Hf2TiRuN4 (No. 10); MACE-MPA-0 (machine-learned potential); shear modulus (VRH average) 80.93 GPa; Young's modulus (Voigt–Reuss–Hill average) 213.0 GPa; Poisson's ratio (Hill) 0.316; longitudinal acoustic velocity (polycrystalline average) 5.258 km s⁻¹; v<sub>t</sub> (polycrystal) 2.727 km s⁻¹; Debye temperature Θ<sub>D</sub> from the average sound velocity 412.1 K
KAlSeTe (I212121); PET-MAD-S 1.6 (machine-learned potential); shear modulus (VRH average) 9.74 GPa; Young's modulus (Voigt–Reuss–Hill average) 25.80 GPa; Poisson's ratio (Hill) 0.324; longitudinal acoustic velocity (polycrystalline average) 3.293 km s⁻¹; v<sub>t</sub> (polycrystal) 1.681 km s⁻¹; Debye temperature Θ<sub>D</sub> from the average sound velocity 175.1 K
ordered InSn<sub>0.5</sub>Ge<sub>0.5</sub>Te<sub>3</sub> (P31m, trigonal); rVV10; shear modulus (VRH average) 11.71 GPa; Young's modulus (Voigt–Reuss–Hill average) 30.55 GPa; ω<sub>max</sub>(Γ) of the simulation cell 227.7 cm-1; mixing enthalpy with respect to P-31m InGeTe<sub>3</sub> and P-31m InSnTe<sub>3</sub> 2.122 meV/atom; Poisson's ratio (Hill) 0.305
Sr<sub>6</sub>ZrO<sub>8</sub> (Fm-3m, cubic); MACE-MPA-0 (machine-learned potential); shear modulus (VRH average) 52.27 GPa; Young's modulus (Voigt–Reuss–Hill average) 128.4 GPa; elastic stiffness coefficient c<sub>11</sub> 147.9 GPa; elastic stiffness coefficient c<sub>12</sub> 44.49 GPa; elastic stiffness coefficient c<sub>44</sub> 52.66 GPa; Poisson's ratio (Hill) 0.229
Mn2CuSi (P4/mmm); PET-OMat-S (machine-learned potential); shear modulus (VRH average) 77.05 GPa; Young's modulus (Voigt–Reuss–Hill average) 196.3 GPa; Poisson's ratio (Hill) 0.274; longitudinal acoustic velocity (polycrystalline average) 5.956 km s⁻¹; v<sub>t</sub> (polycrystal) 3.325 km s⁻¹; Debye temperature Θ<sub>D</sub> from the average sound velocity 481.4 K
TaMo (Cmmm, orthorhombic); PET-OMAD-S (machine-learned potential); shear modulus (VRH average) 61.20 GPa; Young's modulus (Voigt–Reuss–Hill average) 167.9 GPa; Poisson's ratio (Hill) 0.372; longitudinal acoustic velocity (polycrystalline average) 4.621 km s⁻¹; v<sub>t</sub> (polycrystal) 2.087 km s⁻¹; Debye temperature Θ<sub>D</sub> from the average sound velocity 276.0 K
rock-salt cadmium selenide; DFT (PBEsol); shear modulus (VRH average) 30.26 GPa; Young's modulus (Voigt–Reuss–Hill average) 79.65 GPa; elastic stiffness coefficient c<sub>11</sub> 125.1 GPa; elastic stiffness coefficient c<sub>12</sub> 45.74 GPa; elastic stiffness coefficient c<sub>44</sub> 25.21 GPa; Poisson's ratio (Hill) 0.316 [observed: CdSe (P63mc): shear modulus 15 GPa (polycrystal, 298 K), Young's modulus 50 GPa, Poisson's ratio 0.38 (polycrystal, 295 K, from pulse-echo speeds of sound)]
NaAgPbCdCl<sub>6</sub> (R3, rhombohedral); DFT (PBEsol); shear modulus (VRH average) 8.42 GPa; Young's modulus (Voigt–Reuss–Hill average) 23.36 GPa; elastic stiffness coefficient c<sub>11</sub> 47.72 GPa; elastic stiffness coefficient c<sub>12</sub> 31.60 GPa; elastic stiffness coefficient c<sub>13</sub> 28.10 GPa; elastic stiffness coefficient c<sub>33</sub> 41.13 GPa
ordered In<sub>0.2</sub>Ga<sub>0.8</sub>P<sub>0.4</sub>As<sub>0.6</sub> (R3m, rhombohedral); PET-OMat-S (machine-learned potential); shear modulus (VRH average) 37.07 GPa; Young's modulus (Voigt–Reuss–Hill average) 92.71 GPa; elastic stiffness coefficient c<sub>11</sub> 116.5 GPa; elastic stiffness coefficient c<sub>12</sub> 37.11 GPa; elastic stiffness coefficient c<sub>13</sub> 30.21 GPa; elastic stiffness coefficient c<sub>33</sub> 129.2 GPa
TaNb<sub>3</sub>CN<sub>3</sub> (P4mm, tetragonal); PET-OMat-S (machine-learned potential); shear modulus (VRH average) 119.2 GPa; Young's modulus (Voigt–Reuss–Hill average) 315.5 GPa; elastic stiffness coefficient c<sub>11</sub> 495.6 GPa; elastic stiffness coefficient c<sub>12</sub> 282.0 GPa; elastic stiffness coefficient c<sub>13</sub> 164.6 GPa; elastic stiffness coefficient c<sub>33</sub> 487.5 GPa
CaMgSe<sub>2</sub> (P4/mmm, tetragonal); PET-MAD-S 1.6 (machine-learned potential); shear modulus (VRH average) 37.66 GPa; Young's modulus (Voigt–Reuss–Hill average) 92.53 GPa; energy per atom referenced to the R-3m structure 47.34 meV/atom; Poisson's ratio (Hill) 0.229; longitudinal acoustic velocity (polycrystalline average) 5.228 km s⁻¹; v<sub>t</sub> (polycrystal) 3.101 km s⁻¹
LiSr2NSe (P4/mmm); SevenNet-l3i5 (machine-learned potential); shear modulus (VRH average) 28.64 GPa; Young's modulus (Voigt–Reuss–Hill average) 71.14 GPa; elastic stiffness coefficient c<sub>11</sub> 92.41 GPa; elastic stiffness coefficient c<sub>12</sub> 34.31 GPa; elastic stiffness coefficient c<sub>13</sub> 19.66 GPa; elastic stiffness coefficient c<sub>33</sub> 84.09 GPa
In7N2P5 (R3m); DFT (PBEsol); shear modulus (VRH average) 31.45 GPa; Young's modulus (Voigt–Reuss–Hill average) 82.80 GPa; elastic stiffness coefficient c<sub>11</sub> 118.6 GPa; elastic stiffness coefficient c<sub>12</sub> 52.34 GPa; elastic stiffness coefficient c<sub>13</sub> 47.53 GPa; elastic stiffness coefficient c<sub>33</sub> 145.7 GPa
YSn<sub>3</sub>As<sub>4</sub> (Pm-3m, cubic); DFT-LDA; shear modulus (VRH average) 40.40 GPa; Young's modulus (Voigt–Reuss–Hill average) 103.6 GPa; ω<sub>max</sub>(Γ) of the simulation cell 207.9 cm-1; mixing enthalpy with respect to Fm-3m SnAs and Fm-3m YAs 77.62 meV/atom; Poisson's ratio (Hill) 0.282; longitudinal acoustic velocity (polycrystalline average) 4.463 km s⁻¹
Ga<sub>2</sub>Al<sub>2</sub>N<sub>3</sub>P (Cmm2, orthorhombic); DFT (PBEsol); shear modulus (VRH average) 82.76 GPa; Young's modulus (Voigt–Reuss–Hill average) 209.8 GPa; Poisson's ratio (Hill) 0.268; Vickers hardness H<sub>V</sub> from an empirical formula 12.50 GPa; longitudinal acoustic velocity (polycrystalline average) 7.819 km s⁻¹
Ba<sub>3</sub>Sn<sub>2</sub>S<sub>7</sub> (I4/mmm, tetragonal); PET-OMat-S (machine-learned potential); shear modulus (VRH average) 19.43 GPa; Young's modulus (Voigt–Reuss–Hill average) 51.22 GPa; elastic stiffness coefficient c<sub>11</sub> 67.40 GPa; elastic stiffness coefficient c<sub>12</sub> 42.46 GPa; elastic stiffness coefficient c<sub>13</sub> 28.17 GPa; elastic stiffness coefficient c<sub>33</sub> 90.04 GPa